In experiments on BaFCl (P4/nmm), the volume is 23.56 Å³/atom (diffraction). At the PBEsol level, BaFCl (P6̄m2, #187) shows a V/N of 24.2 Å³ per atom.
At the PBEsol level, CsAcSe2 (P63/mmc) shows a V/N of 37.3 Å³ per atom.
At the WC level, CsRbH2Cl4 (I422) shows a V/N of 28.0 Å³ per atom.
According to r2SCAN, MgCa₄Te₄S (Immm, #71) has a V/N of 29.5 Å³ per atom.